{"formula": "Sn4SeTe3", "sg": "R-3m", "xc": "PBEsol0", "theoretical direct band gap [eV]": 0.242}
{"formula": "Hf2ZrS3Se3", "sg": "P3m1", "case": "-0.75% biaxial strain in the (0001) plane", "xc": "TASK", "theoretical direct band gap [eV]": 1.705}
{"formula": "NbTaLiNaO6", "sg": "R3", "case": "-3% biaxial strain in the (11-20) plane", "xc": "HSE06@PBE", "theoretical direct band gap [eV]": 5.073}
{"formula": "cadmium diiodide (CdI2)", "case": "2D sheet, -1.5% biaxial strain in its plane", "xc": "PBEsol+D3", "theoretical direct band gap [eV]": 2.723}
{"formula": "MgCdHgS3", "sg": "P3m1", "xc": "GW (G0W0@PBE)", "theoretical direct band gap [eV]": 1.337}
{"formula": "lanthanum yttriate (LaYO3)", "sg": "P3m1", "case": "+2.4% uniaxial strain along [1-100], other dimensions held", "xc": "HSE06@PBE", "theoretical direct band gap [eV]": 6.246}
{"formula": "Ga2PbO4", "sg": "Cc", "case": "+1.5% biaxial strain in the (001) plane", "xc": "GLLB-SC", "theoretical direct band gap [eV]": 5.745}
{"formula": "Y2O3", "sg": "R-3c", "xc": "GLLB-SC", "theoretical direct band gap [eV]": 8.341, "experiment": "Y2O3 (Ia-3): band gap = 5.8 eV"}
{"formula": "Se", "sg": "P3121", "case": "+1% uniaxial strain along [0001]", "xc": "HSE06@PBE", "theoretical direct band gap [eV]": 0.969, "experiment": "unstrained Se (P3221): smallest direct gap = 1.95 eV (at an unstated temperature)"}
{"formula": "AlInO3", "sg": "R3m", "xc": "GW (G0W0@PBE)", "theoretical direct band gap [eV]": 4.172}
{"formula": "Hf2SrBaO6", "sg": "Fm-3m", "case": "+3% biaxial strain in the (001) plane", "xc": "DFT (PBE)", "theoretical direct band gap [eV]": 3.453}
{"formula": "Zn2Pb2S3Te", "sg": "P3m1", "xc": "hybrid DFT (HSE06)", "theoretical direct band gap [eV]": 2.103}
{"formula": "low kalsilite (AlKSiO4)", "case": "+2% biaxial strain in the (0001) plane", "xc": "HSE06@PBE", "theoretical direct band gap [eV]": 6.223}
{"formula": "ZrHfSi2O8", "sg": "P2", "xc": "DFT (PBE)", "theoretical direct band gap [eV]": 4.019}
{"formula": "ordered Sn0.2Ge0.8Te", "sg": "Cm", "case": "-1.2% uniaxial strain along [100]", "xc": "DFT (PBEsol)", "remark": "doubtful: this method may have relaxed the cell to another structure than the given one", "theoretical direct band gap [eV]": 0.445}
{"formula": "HgPbSTe", "sg": "R3m", "xc": "SCAN", "theoretical direct band gap [eV]": 0.394}
{"formula": "ordered Ge1.5Si1.5N4", "sg": "P-6", "case": "-3% uniaxial strain along [11-20], other dimensions held", "xc": "HSE06@PBE", "theoretical direct band gap [eV]": 5.037}
{"formula": "ordered Mo0.5W0.5S2", "sg": "P-6m2", "case": "+1% biaxial strain in the (0001) plane, other dimensions held", "xc": "LDA (VWN)", "theoretical direct band gap [eV]": 1.441, "experiment": "unstrained Mo0.5W0.5S2 (alloy, P63/mmc): smallest direct gap = 1.86 eV (300 K, A exciton transition energy, exciton binding not added)"}
{"formula": "Zn5SSe3Te", "sg": "Imm2", "case": "+1.6% biaxial strain in the (001) plane", "xc": "HSEsol", "theoretical direct band gap [eV]": 1.866}
{"formula": "Cd4SSe3", "sg": "Cm", "xc": "DFT (PBE)", "theoretical direct band gap [eV]": 0.751}
{"formula": "Zn3Mg3SSe5", "sg": "Cm", "case": "+2.25% biaxial strain in the (001) plane", "xc": "HSE06@PBE", "theoretical direct band gap [eV]": 2.424}
{"formula": "TiZnCSe", "sg": "R3m", "xc": "DFT (PBE)", "theoretical direct band gap [eV]": 0.976}
{"formula": "NbTaLi2O6", "sg": "R3", "xc": "TPSS", "theoretical direct band gap [eV]": 3.642}
{"formula": "wurtzite carborundum", "case": "started as wurtzite", "xc": "DFT (r2SCAN)", "theoretical direct band gap [eV]": 4.479, "experiment": "SiC (3C, F-43m): smallest direct gap = 6.0 eV (298 K)"}